Zn2AgPd (Fm-3m) | DFT-HSE06 | volume per atom 15.0 Å³/atom
In3GaN2As2 (P3m1) | PET-MAD-S 1.6 (machine-learned potential) (remark: without LO-TO splitting) | highest-frequency Γ mode without LO–TO splitting 542 cm-1
Ga2Co3Sr (P6/mmm) | DFT-PBEsol | elastic constant C13 86.87 GPa | elastic constant C33 217.6 GPa | elastic constant C44 77.57 GPa | maximum atom-resolved spin moment 0.644 μB | ν (Hill average) 0.275 | longitudinal acoustic velocity (polycrystalline average) 5.201 km/s
monoclinic HfO2 (P21/c), under uniaxial strain of +3% in the [001] direction | DFT-PBEsol | calculated minimum direct band gap 4.087 eV; vs observed: unstrained HfO2 (monoclinic, P21/c): smallest direct gap 5.61 eV (powder, 300 K, diffuse reflectance)
Ga5InAs3Sb3 (P3m1), (0001) plane strained biaxially by +2.4% | PET-MAD-S 1.6 (machine-learned potential) | volume per atom 27.8 Å³/atom
GaSb, [001], [110] shear strain component = +3.6% | rev-vdW-DF2 | E_strain 4.152 meV per atom | shear stress 1.287 GPa
TaKF6 (P42/mcm), in the unit cell of AgTaF6 | DFT-r2SCAN | lowest optical phonon frequency at Γ (imaginary shown as negative) -74.60 cm-1 | average high-frequency dielectric constant 2.140 | long-wavelength index of refraction (isotropic average) 1.463 | linear birefringence (e-ray index minus o-ray index) 0.009
NbVSe5 (C2) | DFT-HSE06 | E_form -0.50 eV per atom
MoW5N6 (P3m1) | rMS-RPBEl | electronic DOS in a window of about ±0.4 eV centered on the Fermi energy 0.664 states/eV per atom
PtBa4P (P2/m), (010) plane strained biaxially by -1% | DFT-r2SCAN (remark: without LO-TO splitting) | highest-frequency Γ mode without LO–TO splitting 210 cm-1
ZnCo4Mn3 (R-3m) | DFT-r2SCAN | lowest optical phonon frequency at Γ (imaginary shown as negative) 111.0 cm-1
Y2Cu3In (Cm) | r²SCAN+SOC | E_form -0.33 eV per atom
SbNbO4 (Cmc21), +0.8% biaxial strain in the (001) plane | DFT-HSE06 | a-axis lattice constant 3.945 Å | b lattice parameter 14.82 Å | cell length c 5.777 Å | volumetric mass density 5.481 g/cc | average nearest-neighbor distance ⟨d_NN⟩ 1.940 Å | shortest Sb–X distance (X in the first shell) 1.999 Å; vs observed: unstrained SbNbO4 (stibiocolumbite, Pna21): density 5.68 g/cm³ (calculated from unit cell, X-ray)
PdPtNi2 (P4/mmm) | DFT-PBEsol | lowest optical phonon frequency at Γ (imaginary shown as negative) 131.5 cm-1
AgO (P42/mmc) | DFT-PBEsol | electronic DOS in a window of about ±0.2 eV centered on the Fermi energy 0.432 states/eV per atom | average Fermi velocity 3.692 10⁵ m/s | isotropic shear modulus μ (Hill approximation) 9.91 GPa | Young's modulus (Voigt–Reuss–Hill average) 28.94 GPa | elastic constant C11 142.4 GPa | elastic constant C12 86.00 GPa
Sr5Sb2OTe (P4/mmm) | DFT-HSE06 (remark: without LO-TO splitting) | highest-frequency Γ mode without LO–TO splitting 311 cm-1
SrCaN4 (C2), +2% uniaxial strain along [010], other dimensions held | MACE-MPA-0 (machine-learned potential) | lowest optical phonon frequency at Γ (imaginary shown as negative) 61.79 cm-1
full-Heusler GaRu2V | DFT-HSE06 | calculated bandgap 0.00 eV
AuPtRuV (Pmmm) | r²SCAN+D3(BJ)-ATM (remark: doubtful) | electronic DOS in a window of about ±0.2 eV centered on the Fermi energy 0.752 states/eV per atom | average Fermi velocity 3.321 10⁵ m/s | electron spin polarization in an energy window around E_F 71.20 % | maximum atom-resolved spin moment 1.651 μB
AlZn2Au4 (I4/mmm) | DFT-r2SCAN | calculated bandgap 0.00 eV
NdHI2 (P63/mmc), +2.25% shear strain between [11-20] and [0001] | rVV10 | maximum atom-resolved spin moment 2.897 μB | shear stress 0.177 GPa
Al2Ag2S3O (Pc) | DFT-HSE06 | calculated bandgap 2.61 eV
CuCaSi3 (I4mm), in the unit cell of CaPtSi3 | DFT-r2SCAN | resistivity ρ at 300 K 17.3 μΩ·cm
HfW2Si2C5 (R3m) | DFT-PBEsol (remark: without LO-TO splitting) | highest-frequency Γ mode without LO–TO splitting 831 cm-1
Zn2AcPN4 (I-42m), (100) in-plane biaxial strain of +2.25%, no out-of-plane cell relaxation | DFT-r2SCAN | total (electronic + ionic) dielectric constant 18.4
AgPtEuGe2 (I-4m2) | DFT-PBEsol (remark: not the ground state) | E_form -0.61 eV per atom
BiCdCs (P4/nmm) | r²SCAN+SOC | electronic DOS in a window of about ±0.2 eV centered on the Fermi energy 0.122 states/eV per atom
LaTlSTe (R3m) | PET-MAD-S 1.6 (machine-learned potential) | E_form -1.57 eV per atom
MnGe (P213) | DFT-HSE06 (remark: doubtful) | volume per atom 16.7 Å³/atom
CuNb (P63/mmc) | DFT-r2SCAN | electronic DOS in a window of about ±0.2 eV centered on the Fermi energy 0.533 states/eV per atom | average Fermi velocity 2.986 10⁵ m/s | direction-averaged Drude plasma frequency 2.793 eV | free-carrier plasma energy in the ab plane 2.840 eV | ħω_p,c 2.695 eV | ρ × λ (directional average) 26.30 10⁻¹⁶ Ω m²
Cu2CdSnSSe3 (Cm), +3% uniaxial strain along [010], other dimensions held | DFT-r2SCAN | E_strain 6.633 meV per atom | uniaxial stress (tension positive) 2.899 GPa
CdMg2S3 (Cc) | DFT-PBEsol | volume per atom 23.2 Å³/atom